Computed values

potassium tin bromide (KSnBr3) [R3c, rhombohedral] by DFT-PBEsol → direction-averaged hole mass mh (harmonic mean) 0.221 mₑ, Voigt–Reuss–Hill shear modulus 4.97 GPa, polycrystalline Young's modulus (Hill) 13.70 GPa, elastic tensor component C11 25.63 GPa, elastic tensor component C12 17.12 GPa, elastic tensor component C13 16.41 GPa
Cd4Pd2GaAl [P-6m2], on the lattice of Mg4Pd2GaAl by DFT-r2SCAN → near-Fermi-level density of states (DOS, window half-width ≈ 0.2 eV) 0.213 states/eV per atom
AlB2-type ScB2 [P6/mmm, hexagonal], -1.6% biaxial strain in the (0001) plane by HSE12s → cell volume per atom 9.7 Å^3/atom; vs experimental value: unstrained ScB2 (P6/mmm): volume 10.08 Å³/atom (diffraction)
tungsten gallium carbide (W2GaC) [R3m, rhombohedral] by DFT-PBEsol → calculated band gap 0.00 eV
RuAl5 [P4/mmm] by MACE-MPA-0 (machine-learned potential) → E_f -0.22 eV per atom
ZnInAlSe3Te [P1, triclinic] by DFT-r2SCAN → cell volume per atom 27.5 Å^3/atom
Mo4ZnAlC2 [P-6m2] by DFT-PBEsol → lowest zone-center optical phonon frequency (negative if imaginary) 76.90 1/cm, ρph(300 K) in the ab plane 13.29 μΩ·cm, ρph(300 K) along c 57.12 μΩ·cm, λep 0.343, electronic mean free path at T = 300 K 7.000 nm
intermetallic NbW [Cmmm, orthorhombic], at 2.5 GPa by DFT-r2SCAN → λep 0.295, electronic mean free path at T = 300 K 14.82 nm
Cs2RbTlPd2S4 [Cm, monoclinic], +1.12% shear strain between [001] and [010] by DFT-r2SCAN → lowest zone-center optical phonon frequency (negative if imaginary) 34.10 1/cm, relative permittivity εr (electronic contribution, averaged over directions) 6.228, n_avg (long-wavelength limit, mean over directions) 2.495
gallium aluminum nitride (GaAl3N4) [R3m, rhombohedral] by vdW-DF-C09 → calculated lowest direct bandgap 3.260 eV; vs experimental value: GaAl3N4 (alloy, P63mc): band gap 5.2 eV (film, doped, 295 K, photoluminescence)
Cr3Co4Zn [R-3m] by DFT-PBEsol → near-Fermi-level density of states (DOS, window half-width ≈ 0.2 eV) 0.911 states/eV per atom, spin polarisation in the vicinity of the Fermi level 91.61 %, largest local spin magnetic moment μ_spin 1.349 Bohr magnetons
InGa3As2N2 [Pm, monoclinic] by DFT-r2SCAN → E_f -0.20 eV per atom
molybdenum iodide (MoI3) [C2/m, monoclinic] by DFT-r2SCAN → net magnetization 0.00 μ_B/atom
Rb2CaCl2I2 [I4/mmm, tetragonal] by DFT (LDA) → lowest zone-center optical phonon frequency (negative if imaginary) 33.95 1/cm
Ga4AsP3 [P-43m, cubic] by DFT-PBEsol → orientation-averaged phonon thermal conductivity at 300 K 42.90 W/m·K, mean phonon thermal conductivity κph at 300 K, excluding phonon-isotope scattering 44.42 W/m·K
titanium oxide (TiO) [P-6m2, hexagonal] by CHGNet 0.3.0 (machine-learned potential) → lowest zone-center optical phonon frequency (negative if imaginary) 207.4 1/cm
tetragonal scheelite BiVO4, -1% biaxial strain in the (001) plane by r2SCAN+D3(BJ)-ATM → ΔE vs. the undeformed cell 1.905 meV per atom, ⟨σ∥⟩ (tension positive) -2.444 GPa
sodium rhodium sulfide (NaRhS2) [P-3m1, trigonal], +1% uniaxial strain along [11-20] by DFT-r2SCAN → lattice parameter a 3.602 angstrom, unit-cell parameter c 6.317 angstrom, D_calc 4.417 g/cm3, mean nearest-neighbour (NN) spacing 2.515 angstrom, shortest S nearest-neighbour distance 2.399 angstrom, longest center-to-vertex distance in the S coordination polyhedron 2.407 angstrom
HfSi [Cmcm] by LAK (remark: doubtful) → mean Fermi velocity ⟨vF⟩ 5.518 10⁵ m/s
RbAlPH [P63mc, hexagonal], -3% biaxial strain in the (0001) plane by B3LYP+SOC → lowest zone-center optical phonon frequency (negative if imaginary) 59.03 1/cm
zirconium cobalt phosphide (ZrCo2P2) [P-3m1, trigonal], at 4.5 GPa by mBEEF → cell volume per atom 13.4 Å^3/atom
HgZnSn2P4 [I-4] by PET-OMAD-S (machine-learned potential) → bulk modulus K 68 GPa
magnesium cadmium tin telluride (Mg2CdSnTe4) [P2/m, monoclinic] by BEEF-vdW → Voigt–Reuss–Hill shear modulus 22.81 GPa, polycrystalline Young's modulus (Hill) 57.72 GPa, ω_max(Γ) of the simulation cell 192.2 1/cm, Poisson's ratio (Hill) 0.265, aggregate compressional wave velocity VP 3.586 km/s, polycrystalline transverse sound velocity 2.028 km/s
Cd3Zn2Se3STe [Cm], +1% uniaxial strain along [010] by DFT-HSE06 → lowest zone-center optical phonon frequency (negative if imaginary) 36.20 1/cm
magnesium mercury tin phosphide (MgHgSn2P4) [I-4, tetragonal], +0.8% uniaxial strain along [001] by DFT-r2SCAN → ΔE vs. the undeformed cell 0.264 meV per atom, uniaxial stress σ (positive in tension) 0.423 GPa
Sc3ZrAs2 [P-4m2], on the lattice of Sc3ZrSb2 by MS2 → near-Fermi-level density of states (DOS, window half-width ≈ 0.2 eV) 0.802 states/eV per atom
intermetallic AuZn [Pmma, orthorhombic] by PBEsol+D3(BJ) (remark: doubtful) → cell volume per atom 14.8 Å^3/atom; vs experimental value: AuZn (Pm-3m): volume 15.58 Å³/atom (diffraction)
Bi2Sb2S3Se3 [R3m, rhombohedral] by r2SCAN+D3(BJ) → E_f -0.35 eV per atom
intermetallic WRuNi2 [I-4m2, tetragonal] by HISS → θD from elastic constants 442.9 K
Zr3InC [Pm-3m] by DFT-PBEsol (remark: without LO-TO splitting) → highest Γ-point phonon frequency 580 1/cm
scandium sulfide (Sc4S) [R-3m, rhombohedral] by DFT-r2SCAN → cell volume per atom 22.8 Å^3/atom
Mg2CuAlSe4 [I-42m], +1.5% biaxial strain in the (100) plane by SOGGA → lowest zone-center optical phonon frequency (negative if imaginary) 58.29 1/cm